Calculated properties

We ran r²SCAN on monoclinic GaZn3Sr3 (C2/m, no. 12) and found that its cell volume per atom is 27.7 Å³ per atom.

When cubic GaZnAg (F-43m, no. 216) is calculated with r²SCAN, the cell volume per atom is 18.5 Å³ per atom.

We ran r²SCAN on triclinic ReNb12Bi3O36 (P1, no. 1) and found that its cell volume per atom is 12.9 Å³ per atom.

When Cs24Cr7O24(AsO4) (P1) is calculated with r²SCAN, the cell volume per atom is 23.6 Å³ per atom.

We ran r²SCAN on monoclinic BeK2O2 (P21/c, no. 14) and found that its cell volume per atom is 15.9 Å³ per atom.

When orthorhombic W2Sc5C7 (Cmmm, no. 65) is calculated with r²SCAN+rVV10, the cell volume per atom is 12.5 Å³ per atom.

When cubic V7NbC8 (Fm-3m, no. 225) (no spin) is calculated with r²SCAN, the cell volume per atom is 9.2 Å³ per atom.

As measured, BiAg3O3 (I41) has a volume of 15.83 Å³/atom (diffraction). When tetragonal BiAg3O3 (I41, no. 80) is calculated with r²SCAN, the cell volume per atom is 16.0 Å³ per atom.

We ran r²SCAN on tetragonal ordered Hf0.5Zr0.5N (P4/mmm, no. 123) and found that its cell volume per atom is 11.8 Å³ per atom.

When rhombohedral InCrB2O6 (R-3, no. 148) is calculated with r²SCAN+U+rVV10, the cell volume per atom is 9.5 Å³ per atom.

When triclinic VTa8La7O8N16 (P1, no. 1) is calculated with HSE06, the cell volume per atom is 13.1 Å³ per atom.

We ran r²SCAN+rVV10 on hexagonal Ni3MnGe2 (P63/mmc, no. 194) and found that its cell volume per atom is 12.2 Å³ per atom.

When monoclinic Mo6WNb3 (P21/m, no. 11) is calculated with r²SCAN, the cell volume per atom is 16.3 Å³ per atom.

We ran r²SCAN on monoclinic In24BiAs7O56 (C2, no. 5) and found that its cell volume per atom is 11.5 Å³ per atom.

We ran r²SCAN+rVV10 on hexagonal Bi3OTe3 (P63/m, no. 176) and found that its cell volume per atom is 32.4 Å³ per atom.

Experiment gives Cu2MgLa2 (P4/mbm) a volume of 24.86 Å³/atom (diffraction). We ran r²SCAN+rVV10 on tetragonal Cu2MgLa2 (P4/mbm, no. 127) and found that its cell volume per atom is 24.3 Å³ per atom.